Within DFT-PBE, NiPtSi₂ (space group Pmn2₁) (+1.6% biaxial strain in the (100) plane, other dimensions held) is found to have a mean NN distance of 2.386 Å, a shortest Ni–X distance (X in the first shell) of 2.391 Å and a largest Ni–ligand distance in the first coordination shell of 2.879 Å.
LaTaP2I2 (space group R-3m) was studied in rev-vdW-DF2, where its atomic volume equals 26.1 Å³ per atom.
Within DFT-PBE, an isolated sheet of SnCa₂Se₆O is found to have a theoretical band gap of 1.63 eV.
Al₃P₂As (space group P3m1) was studied in revTPSS, where its theoretical band gap equals 1.35 eV.
ordered Mg₀.₂₅Cd₀.₂₅Zn₀.₅O (space group P3m1) (P3m1 order with 30% unlike pairs) was studied in DFT-PBE, where its CBM effective mass equals 0.15 mₑ.
Within DFT-PBEsol, ordered Cd₀.₅Zn₀.₅O (space group P3m1) (-1% uniaxial strain along [0001]) is found to have a strain energy of 0.481 meV per atom and a stress along the uniaxial loading direction (positive for tension) of -1.074 GPa.
Within DFT-PBEsol, ordered PbZr₀.₅Ti₀.₅O₃ (space group Amm2) is found to have an a-axis lattice constant of 4.021 Å, a cell length b of 8.008 Å, a unit cell dimension c of 8.367 Å, a ρ of 8.006 g/cm³, a mean NN distance of 2.039 Å and a shortest Pb–X distance (X any atom) of 2.446 Å.
Within PBE+D3(BJ), MgSn₅O₆ (space group P4mm) (+1.6% biaxial strain in the (001) plane) is found to have a direction-averaged hole mass m_h (harmonic mean) of 1.540 mₑ, a strain energy of 4.257 meV per atom and an average in-plane stress (tensile positive) of 2.532 GPa.
ordered LiTa₀.₅Nb₀.₅O₃ (space group C2) (+1% biaxial strain in the (100) plane) was studied in LAK, where its CBM effective mass equals 1.95 mₑ.
Within r²SCAN+rVV10, monoclinic SnK₂Br₆ (-0.5% biaxial strain in the (001) plane) is found to have a CBM effective mass of 0.63 mₑ.
Within DFT-PBEsol, ZrSiN2 (space group P4/mmm) is found to have a lowest ω_opt(Γ) (< 0 if imaginary) of -364.3 1/cm.
Ga2PAs (space group R-3m) was studied in DFT-PBEsol, where its atomic volume equals 17.6 Å³ per atom.
Within DFT-r2SCAN, PrBa₂SbO₆ (space group Fm3̄m) is found to have a theoretical band gap of 0.00 eV.
Within optB88-vdW, AlSb (space group P4/nmm) is found to have a theoretical band gap of 0.00 eV. Measurements on AlSb (F-43m) find a band gap of 1.6 eV (300 K).
Within DFT-PBEsol, Al₂Y₃InN₆ (space group P3m1) is found to have a CBM effective mass of 0.22 mₑ.
Within MACE-MPA-0 (machine-learned potential), InGaPBi (space group P3m1) (remark: without LO-TO splitting) is found to have a highest phonon wavenumber at q = 0 (without LO–TO splitting) of 283 1/cm.
Within SevenNet-0 (machine-learned potential), MoMgO₄ (space group Cmcm) is found to have an atomic volume of 13.9 Å³ per atom. Experiment gives MoMgO4 (C2/m) a volume of 13.23 Å³/atom (293 K, diffraction).
Within DFT (LDA), HfTi3Si4 (space group Pm) (+2% biaxial strain in the (001) plane, other dimensions held) is found to have a density of states N(E) averaged over approximately E_F ± 0.2 eV of 0.322 states/eV per atom.
Within r²SCAN+rVV10, Ge₂SbGaTe₅ (space group P3m1) (+1% biaxial strain in the (0001) plane) (remark: doubtful) is found to have a density of states N(E) averaged over approximately E_F ± 0.2 eV of 0.189 states/eV per atom.
SnCoH₃ (space group Cmcm) (at 4 GPa) was studied in rVV10, where its atomic volume equals 10.1 Å³ per atom.
Within PW91, Ag₃Co (space group Pmm2) (+1.5% uniaxial strain along [100]) is found to have a density of states N(E) averaged over approximately E_F ± 0.2 eV of 0.976 states/eV per atom, an electron spin polarization in an energy window around E_F of -74.15 % and a maximum site-projected spin moment of 1.790 μB.
ordered Sc₀.₂₅In₀.₇₅N (space group P3m1) was studied in DFT-PBEsol, where its theoretical band gap equals 0.57 eV.
ordered LuTa₀.₅Nb₀.₅O₄ (space group Immm) was studied in HSE06@PBE, where its theoretical band gap equals 4.41 eV.
ReTe2 (space group P-3m1) was studied in DFT-r2SCAN, where its net spin moment equals 0.50 μB per atom.
Al₄LuBaGe₄ (space group P2/m) was studied in DFT-PBE, where its mean bond length between the Ba site and its 12 nearest neighbours equals 3.410 Å.
Within PET-MAD-S 1.6+D3(BJ) (machine-learned potential), t-Se (remark: doubtful: it relaxed to a cell whose proportions differ from the given one's by over 8%) is found to have an atomic volume of 27.5 Å³ per atom. Measurements on it find a volume of 27.10 Å³/atom (diffraction).
ordered Sn₀.₅Ge₀.₅S (space group R3̄m) was studied in DFT-PBE, where its atomic volume equals 22.3 Å³ per atom.
Within vdW-DF2, BiLiO₂ (space group P4mm) (remark: doubtful) is found to have a direction-averaged hole mass m_h (harmonic mean) of 0.771 mₑ.
Within DFT-PBEsol, Ca2RuO4 (space group Cmce) (+1.5% uniaxial strain along [010], other dimensions held) is found to have a theoretical band gap of 0.00 eV.
Pd₂CoSi₆ (space group Immm) was studied in DFT-PBE, where its density of states N(E) averaged over approximately E_F ± 0.2 eV equals 0.234 states/eV per atom.
Mg2SnSiO6 (space group R3) was studied in RPBE, where its theoretical band gap equals 3.51 eV.
Within DFT-r2SCAN, AlTi₃C₂ MAX phase is found to have a ρ of 4.244 g/cm³, a mean NN distance of 2.232 Å, an a-axis lattice constant of 3.072 Å, a unit cell dimension c of 18.63 Å and an average distance from the Ti site to its first coordination shell of 2.136 Å. As measured, it has a density of 4.21 g/cm³ and a = 3.07, c = 18.58 Å (polycrystal).